Simulation summary

B2 NiAl (space group Pm-3m) / GGA-PBEsol / Debye characteristic temperature from elastic data: 525.7 K
tetragonal CaMnSe2 (space group I4_1/amd, no. 141) / GGA-PBE / Debye characteristic temperature from elastic data: 299.6 K
monoclinic Ge11Sn3 (space group Cm, no. 8) / PET-OMAD-S (machine-learned potential) / Debye characteristic temperature from elastic data: 267.1 K
rhombohedral PbZnTe2 (space group R-3m, no. 166) / LDA / Debye characteristic temperature from elastic data: 197.3 K
tetragonal ordered Ga0.5Al0.5Sb (space group P-4m2, no. 115) / LDA / Debye characteristic temperature from elastic data: 272.5 K
hexagonal ordered Si0.5Ge0.5 (space group P-6m2, no. 187) / r²SCAN / Debye characteristic temperature from elastic data: 467.6 K
lonsdaleite (carbon) / GGA-PBE / Debye characteristic temperature from elastic data: 2223 K; vs experiment: C (diamond, Fd-3m): Debye temperature 1850 K (300 K, calorimetric)
RbLuAsI (space group R3m) / PBE+D3(BJ) / Debye characteristic temperature from elastic data: 181.2 K
monoclinic ordered AlP0.25As0.75 (space group Cm, no. 8) / GFN1-xTB (tight binding) / Debye characteristic temperature from elastic data: 352.1 K
hexagonal ordered Cd0.8Hg0.2Se (space group P6_3mc, no. 186) / MACE-MPA-0+D3(BJ) (machine-learned potential) / Debye characteristic temperature from elastic data: 149.9 K
CrSi2 (space group I4/mmm) / PET-OMat-S (machine-learned potential) / Debye characteristic temperature from elastic data: 814.6 K; vs experiment: CrSi2 (P6222): Debye temperature 793 K (single crystal, from elastic constants, from the single-crystal elastic constants of Nakamura)
rhombohedral ordered Sc0.5In0.5N (space group R-3m, no. 166) / GGA-PBE / Debye characteristic temperature from elastic data: 570.8 K
monoclinic In4GaAlAs6 (space group Cm, no. 8) / PET-MAD-S 1.6 (machine-learned potential) / Debye characteristic temperature from elastic data: 265.0 K
cubic RhRuZn2 (space group Fm-3m, no. 225) / GGA-PBE / Debye characteristic temperature from elastic data: 344.0 K
hexagonal PtAu (space group P-6m2, no. 187) / EAM (force field) / Debye characteristic temperature from elastic data: 180.4 K
tetragonal SnZrSi2O8 (space group I-4m2, no. 119) / GGA-PBEsol / Debye characteristic temperature from elastic data: 653.0 K
wurtzite gallium(III) nitride (space group P6_3mc, no. 186) / GGA-PBEsol / Debye characteristic temperature from elastic data: 615.9 K; vs experiment: Debye temperature 600 K (wurtzite)
tetragonal ordered In0.75Al0.25P (space group P-4m2, no. 115) / LDA / Debye characteristic temperature from elastic data: 337.1 K
YGaO3 (space group P63/mmc) / GGA-PBEsol / Debye characteristic temperature from elastic data: 534.7 K
tetragonal WPd (space group P4/mmm, no. 123) / GGA-PBE / Debye characteristic temperature from elastic data: 354.0 K
tetragonal HfAl (space group P4/mmm, no. 123), keeping the TiAl lattice / GGA-PBEsol / Debye characteristic temperature from elastic data: 377.5 K
trigonal SnSi5 (space group P3m1, no. 156) / r²SCAN / Debye characteristic temperature from elastic data: 492.0 K
Ni (space group Fm-3m), started as fcc / LDA / Debye characteristic temperature from elastic data: 528.9 K; vs experiment: Debye temperature 375 K (fcc)
orthorhombic cadmium aluminum oxide (space group Imma, no. 74) / SevenNet-l3i5 (machine-learned potential) / Debye characteristic temperature from elastic data: 585.1 K